First-principles data

We ran PBEsol+DMFT on Hf1 Mo1 S6 Zr1 [#163] and found that its theoretical band gap is 0.00 eV.
We ran GW (G0W0@r2SCAN) on Mg4 Mo3 N8 W1 [#44] (-3% biaxial strain in the (001) plane) and found that its theoretical band gap is 1.17 eV.
When B3 N5 Sb2 [#119] is calculated with r2SCAN meta-GGA, the theoretical band gap is 0.00 eV.
We ran PBEsol+SOC on Cl1 Pr1 S1 [#129] and found that its theoretical band gap is 0.00 eV.
We ran PBE0 on F6 Fe1 Ga1 Rb1 [#149] (+2.4% shear strain between [0001] and [1-100]) (remark: doubtful: the cells may differ in a second way, such as a distortion that only some of them made, so their differences needn't come from the stated change) and found that its theoretical band gap is 4.35 eV.
When K2NiF4-type Ca₂SiO₄ [#139] (at 8 GPa) is calculated with DSH, the theoretical band gap is 7.78 eV.
When NiCr2TiSe6 [R3] is calculated with DFT (PBEsol), the theoretical band gap is 0.00 eV.
We ran HSE06 hybrid DFT on La3 O1 Zn1 [#221] and found that its theoretical band gap is 0.00 eV.
When C₈H₆N₂O₂S₄ [#2] (at 1 GPa) is calculated with HISS, the theoretical band gap is 2.11 eV.
When Ag1 Ni3 [#25] is calculated with HSE06 hybrid DFT, the theoretical band gap is 0.00 eV.
We ran PBEsol+DMFT on corundum-type V2O3 [R-3c] (+1% biaxial strain in the (11-20) plane) and found that its theoretical band gap is 0.00 eV. Measurements on unstrained V2O3 (phase not stated) find a band gap of 0.66 eV (70 K).
We ran HSE06 hybrid DFT on RuWPtAl [F-43m] and found that its theoretical band gap is 0.00 eV.
When rhombohedral Al₄C₃ (+1.12% shear strain between [0001] and [11-20]) is calculated with DD-RSH-CAM, the theoretical band gap is 2.28 eV. In experiments on unstrained Al4C3 (R-3m), the band gap is 3.0 eV (approximate value).
When Bi4 Rb4 Ti1 Zr1 [#23] is calculated with HSE06 hybrid DFT, the theoretical band gap is 0.64 eV.
We ran HSE06 hybrid DFT on ordered Si₀.₃₇₅Ge₀.₆₂₅O₂ [#1] (at 6 GPa) and found that its theoretical band gap is 6.16 eV.
We ran GW (G0W0@HSE06) on C1 Cl6 In4 O1 [#160] (at 1 GPa) and found that its theoretical band gap is 3.69 eV.
When ordered Nb₀.₈Ta₀.₂C [#87] (on the lattice of Hf4TaC5) is calculated with HISS, the theoretical band gap is 0.00 eV.
We ran HSE06 hybrid DFT on MgAl2HfO6 [R3] and found that its theoretical band gap is 7.08 eV.
We ran DFT (PBEsol) on Co3 Hf2 Ni4 [#12] (-2.4% biaxial strain in the (010) plane) and found that its theoretical band gap is 0.00 eV.
We ran DSH on Ca3 S4 Se1 Sr3 Te1 [#5] and found that its theoretical band gap is 3.47 eV.
When Al5 Rh1 [#123] is calculated with HSE06 hybrid DFT, the theoretical band gap is 0.00 eV.
We ran HSEsol on As1 O6 Sb1 Sr1 [#149] and found that its theoretical band gap is 4.92 eV.
When η′-Cu₆Sn₅ is calculated with HSE06 hybrid DFT, the theoretical band gap is 0.00 eV. Experimentally, Cu6Sn5 (C2/c) has a band gap of 0 eV (metallic, no gap).
When Pt3 Re1 [#194] is calculated with HSE06 hybrid DFT, the theoretical band gap is 0.00 eV.
When Ga3 Mn1 Y2 Zn4 [#115] is calculated with HISS, the theoretical band gap is 0.00 eV.
We ran HSE06 hybrid DFT on Ge4 Hf2 Nb1 Ni4 [#71] and found that its theoretical band gap is 0.00 eV.
We ran DFT-LDA on Hg1 K2 Si1 Te4 [#132] (P-42m order with 0% unlike pairs) and found that its theoretical band gap is 0.00 eV.
When SC16 GaAs [Pa-3] (+2.4% biaxial strain in the (001) plane) is calculated with PBEsol+D3, the theoretical band gap is 0.00 eV. In the lab, unstrained GaAs (zincblende, F-43m) shows a band gap of 1.42 eV (298 K).
When Lu2S2Te [P-3m1] is calculated with PBEsol+SOC, the theoretical band gap is 1.13 eV.
When C₁₆H₈F₆O₆S₂ [#2] (at 3 GPa) is calculated with HSE06+D3, the theoretical band gap is 2.48 eV.
We ran HSE06 hybrid DFT on ordered YP₀.₈Sb₀.₂ [#166] and found that its theoretical band gap is 0.00 eV.
When Y3Sc3AsS5 [Cm] is calculated with DFT (PBEsol), the theoretical band gap is 0.00 eV.